First-principles data

The (1 1 0) surface of SiS<sub>2</sub> (No. 33) (thickness t = 13.9 Å) was studied in GAM, where its surface energy equals 0.57 J/m2.

Neutral hydrogen in an interstitial position (H<sub>i</sub>) in SnYMg<sub>14</sub> (No. 187) (32 atoms per supercell, pure elements as reference) was studied in revTPSS (remark: doubtful: it includes the strain energy of another functional's geometry), where its formation energy equals -0.43 eV.

Br substituting for Se (next to 3 Mo) in TiMo3Se6Te2 (Imm2) (1 in 12) was studied in r²SCAN-L (remark: doubtful: it includes the strain energy of another functional's geometry), where its substitution energy equals 0.43 eV.

FeTaB<sub>4</sub> (No. 191) was studied in PET-OMat-S (machine-learned potential), where its volume equals 8.1 Å³/atom.

Within rSCAN, an ultrathin sheet of MoCu<sub>2</sub>Se<sub>4</sub> is found to have an electron affinity of 4.44 eV.

Within r²SCAN+rVV10, B20 FeGe is found to have a density of states within about 0.4 eV of the Fermi level of 0.632 states/eV per atom, a spin polarisation near the Fermi level of -44.65 % and a largest spin moment on one atom of 2.271 μB. Experiment gives it an ordered moment of 1 μB (for Fe).

Within HSE, a neutral iridium vacancy (VIr) in IrFr<sub>4</sub>O<sub>4</sub> (No. 12) (36-atom supercell) (remark: not the ground state; doubtful) is found to have a calculated widest gap near the Fermi level of 0.622 eV.

Within GGA-PBEsol, a (11-20) thin film of AlGa<sub>3</sub>PSb<sub>3</sub> (slab thickness of about 8 Å, indexed in the ordered cell, Sb atoms nearest the surface replaced with Bi) is found to have a mean distance to the nearest neighbour of 2.534 Å, a height between the outermost atoms of 7.341 Å and a distance from a replaced site to the nearest atom of the rest of the film of 2.668 Å.

Within LDA, PbGeSi<sub>16</sub>C<sub>2</sub> (No. 8) (remark: doubtful: it includes the strain energy of another functional's geometry) is found to have a formation energy of 0.29 eV/atom.

Within HISS, the (1 0 0) surface of Rh<sub>3</sub>GeBi<sub>2</sub> (No. 36) (thickness t = 17.4 Å) is found to have a density of states within about 0.2 eV of the Fermi level of 0.437 states/eV per atom.

Cobalt replacing aluminum (CoAl) (next to 8 Al and 4 Mn) in Al<sub>8</sub>Mn<sub>5</sub> (No. 160) (substituted fraction x = 1/16) was studied in r²SCAN (remark: doubtful: the cell isn't fully relaxed), where its density of states within about 0.4 eV of the Fermi level equals 0.489 states/eV per atom, its spin polarisation near the Fermi level equals -29.09 %, its net spin moment of the cell equals 29.85 μB and its largest spin moment on one atom equals 3.456 μB.

Within vdW-DF-cx, the (1 0 0) surface of Ni<sub>3</sub>Co<sub>4</sub> (No. 71) (thickness t = 6.1 Å) is found to have a work function of 4.10 eV.

Al<sub>3</sub>NiY<sub>3</sub> (No. 2) was studied in LDA, where its density of states within about 0.4 eV of the Fermi level equals 0.861 states/eV per atom.

Scandium replacing nickel (ScNi) in In<sub>3</sub>Ni<sub>2</sub> (No. 164) (x_Sc = 16.7%) was studied in HSE, where its density of states within about 0.4 eV of the Fermi level equals 0.310 states/eV per atom.

A neutral iron vacancy (VFe) (site 3 of 3) in NiPt<sub>2</sub>Fe<sub>5</sub> (No. 55) (32 atoms per supercell, pure elements as reference) was studied in BEEF-vdW (remark: doubtful: it includes the strain energy of another functional's geometry), where its formation energy equals 1.59 eV.

Within SOGGA11, a neutral cobalt antisite on the silver site (CoAg) (next to 6 Ag, 3 Co and 3 Cu) in CuAg<sub>2</sub>Co<sub>2</sub> (No. 160) (35-atom supercell) is found to have a density of states within about 0.4 eV of the Fermi level of 1.072 states/eV per atom, a spin polarisation near the Fermi level of -69.42 %, a net spin moment of the cell of 24.78 μB and a largest spin moment on one atom of 1.733 μB.

Within BEEF-vdW, a neutral lanthanum vacancy (VLa) in Pd<sub>2</sub>LaBaAs<sub>2</sub> (No. 164) (24-atom supercell) is found to have a density of states within about 0.4 eV of the Fermi level of 0.713 states/eV per atom.

Scandium replacing zirconium (ScZr) (site 1 of 2) in TaZr<sub>4</sub>Hf<sub>3</sub>N<sub>8</sub> (No. 166) (substituted fraction x = 1/8) was studied in GGA-PBEsol, where its substitution energy equals -0.68 eV.

Cl substituting for Te in Sb2Se2Te (R3m) (1 in 7) was studied in r²SCAN+D3(BJ), where its substitution energy equals -0.25 eV.

The (0 1 0) surface of GeSiO<sub>4</sub> (No. 65) (thickness t = 15.3 Å) was studied in LDA, where its ionization energy equals 7.95 eV.

Within r²SCAN+rVV10, the (0 1 0) surface of Y<sub>6</sub>PSe<sub>3</sub>S<sub>2</sub> (No. 12) (thickness t = 5.9 Å) is found to have a work function of 2.60 eV.

Within GGA-PBEsol, the (1 0 0) surface of GdTe<sub>2</sub> (No. 129) (thickness t = 8.8 Å) is found to have a surface energy of 0.55 J/m2.

Tungsten replacing titanium (WTi) (next to 8 Ti and 4 Zn) in ZnAuTi<sub>4</sub> (No. 123) (substituted fraction x = 1/16) was studied in r²SCAN, where its lattice constant a equals 3.056 Å, its lattice constant c equals 10.52 Å, its mean distance from the doped site to its 12 nearest neighbours equals 2.861 Å and its change in volume per atom equals -0.681 %.

Within HSE, a neutral As vacancy (site 6 of 7) in Ga3Al4As7 (Cm) (28-atom cell) is found to have a calculated widest gap near the Fermi level of 0.626 eV and a calculated gap between filled and empty levels of 0.000 eV.